{"compound": "tantalum iron phosphide Ta₄FeP", "space_group": "P4/mcc, #124", "system": "biaxial ε∥ = +1.2%, (001) plane", "method": "r2SCAN", "average DOS within approximately ±0.4 eV of the Fermi level [states/eV per atom]": 0.763, "energy difference ΔE with respect to the unstrained lattice [meV/atom]": 6.030, "mean biaxial stress (tension positive) [GPa]": 4.994}
{"compound": "Li₂TeCl₆", "space_group": "P3̄1c, #163", "method": "PBEsol+D3", "remark": "doubtful: it includes the strain energy of another functional's geometry", "energy difference ΔE with respect to the P3̄1m arrangement having 67% dissimilar-atom pairs [meV/atom]": -1.166}
{"compound": "fcc Ar", "space_group": "Fm-3m", "system": "at 6 GPa", "experimental value": "Ar (solid, Fm-3m) at ambient pressure: electron mass = 0.5 m_e (from Wannier series of Xe impurity, impurity exciton spectra)", "method": "r²SCAN+rVV10", "CBM effective mass [mₑ]": 0.46}
{"compound": "AuBiO2", "space_group": "P63/mmc", "method": "RPA@r²SCAN", "formation energy per atom [eV per atom]": -0.72}
{"compound": "titanium vanadium nitride Ti₃V₂N₄", "space_group": "C2/m, #12", "system": "at 12 GPa", "method": "SOGGA", "volume per atom [Å3/atom]": 9.3}
{"compound": "GaAlNSb", "space_group": "P3m1", "method": "r2SCAN", "remark": "doubtful", "average Fermi velocity [10⁵ m/s]": 5.388}
{"compound": "Hf-Ni-Au compound HfNi₄Au", "space_group": "F4̄3m, #216", "method": "TM", "volume per atom [Å3/atom]": 12.7}
{"compound": "Mn₂IrRu₂PtAl₂", "space_group": "P4̄m2, #115", "system": "using the Mn₂IrCo₂PtAl₂ cell parameters", "method": "SevenNet-0 (machine-learned potential)", "polycrystalline shear modulus in the Voigt-Reuss-Hill approximation [GPa]": 49.32, "modulus of elasticity (Hill average) [GPa]": 139.8, "stiffness matrix element C11 [GPa]": 368.5, "stiffness matrix element C12 [GPa]": 209.1, "stiffness matrix element C13 [GPa]": 265.1, "stiffness matrix element C33 [GPa]": 318.8}
{"compound": "C₄H₄As₈", "space_group": "P2₁/c, #14", "system": "at 4 GPa", "method": "r²SCAN+D3(BJ)", "volume per atom [Å3/atom]": 15.0}
{"compound": "La-Mn-Ti-Sn compound LaMnTiSn₂", "space_group": "I4̄m2, #119", "method": "LDA", "remark": "doubtful", "stiffness matrix element C44 [GPa]": -48.25, "largest on-site spin moment [μ_B]": 2.604, "spin-orbit-induced magnetic anisotropy energy (positive for an easy axis) [meV/atom]": 0.075, "MCA energy density (+ easy axis, − easy plane) [MJ/m³]": 0.552, "orbital contribution to the magnetic moment of the most magnetic element [μ_B]": 0.041}
{"compound": "vanadium palladium nitride V₃PdN", "space_group": "Pm3̄m, #221", "method": "BEEF-vdW", "min. optical phonon freq. at Γ (imag. as negative) [cm⁻¹]": 158.9}
{"compound": "gamma-GaSe", "experimental value": "band gap = 2.0 eV", "method": "HSE06+D3", "calculated energy gap [eV]": 1.89}